Computed values

LaSrAlTiO$_6$ (space group F$\bar{4}$3m) by SevenNet-0 (machine-learned potential) => atomic volume 11.6 Å³/atom
PdSe (space group P63mc) by DFT (r2SCAN) => atomic volume 22.0 Å³/atom; vs measured: PdSe (P42/mbc): volume = 19.50 Å³/atom (153 K, diffraction)